Calculated properties

compound	space group	system	theory	remark	result	measured
tetragonal MgAs2	#98	-	TASK	-	calculated TASK lowest direct band gap minus fundamental band gap 0.00 eV	-
double perovskite Ba2NiMoO6	Fm-3m	temperature: 300	Boltzmann equation in the hybrid HSE06	without scattering by spins	average κ_L at 300 K (HSE06, BTE) 5.81 W m-1 K-1; HSE06-BTE phonon thermal conductivity at 300 K, minimised over all directions 5.81 W m-1 K-1; ratio of maximum to minimum directional lattice thermal conductivity at 300 K from the Boltzmann transport equation with HSE06 1.00	-
triclinic Ca3Ru2O9	#2	-	r2SCAN with independent particles and HSE06's gap, where absorption reaches 1 per μm	by direct transitions alone, 0.11 eV above the indirect gap	E(α = 1 μm⁻¹) 1.83 eV	-
hexagonal Nd5Sb3	#193	-	r2SCAN+rVV10	-	compression modulus 66 GPa	-
cerussite (lead(II) carbonate)	#62	-	HSE06+D3	-	magnetic moment 0.0 μB per atom	-
cubic VOs(211) surface	#221	-	r2SCAN	-	work function φ 4.2 eV	-
hexagonal calcium zinc oxysulfide (CaZnOS)	#186	-	r2SCAN	-	shear modulus 38 GPa; Young's modulus (Y) 98 GPa	-
orthorhombic Ba2GeSe2S2	#40	-	r2SCAN+rVV10	-	E_form -1.7 eV/atom	-
tetragonal In3SbSe2	#139	-	Eliashberg theory (on r2SCAN's linear response, with PBEsol's spin-orbit correction)	-	ξ_clean (r²SCAN, incl. spin-orbit coupling correction, if any) 221 nm; λ × mean-squared phonon energy from r2SCAN (SOC correction included, if any) 88 meV²; r2SCAN logarithmically averaged phonon energy ħω_log, with the spin-orbit coupling correction if any 9.5 meV	-
CaLaGa3OS6	P21	-	r2SCAN+rVV10	-	mass density 3.81 g/cm^3; energy above the lowest-energy combination of other phases 3 meV atom⁻¹; crystal binding energy relative to isolated atoms 4.76 eV/atom	-
hexagonal SrAgGe(11-22) surface	#187	-	r2SCAN	-	surface formation energy 0.6 J m⁻²	-
LaBi5O9	Cm	-	HSE06 with spin-orbit coupling where it matters, averaged at 300 K	-	average hole effective mass (HSE06) 2.70 m0	-
trigonal BaGeTeO6	#149	-	r2SCAN+U	-	magnetic moment 0.0 μB per atom	-
YZr3Al8	P3m1	spin-orbit: if heavy	linear response in r2SCAN	-	electron-phonon coupling strength from r²SCAN with any correction for spin-orbit interaction 0.17	-
V6MnGa	Pm-3	-	r2SCAN, with independent particles	-	extinction coefficient k of the film at 248 nm 3.22; film n at 248 nm 1.64	-
1T-titanium(IV) selenide	#164	-	r2SCAN, from the Fermi surface	-	direction-averaged plasma frequency 2.01 eV	plasma energy = 0.992 eV (single crystal, in the basal plane, 300 K, Drude-Lorentz fit to infrared reflectance)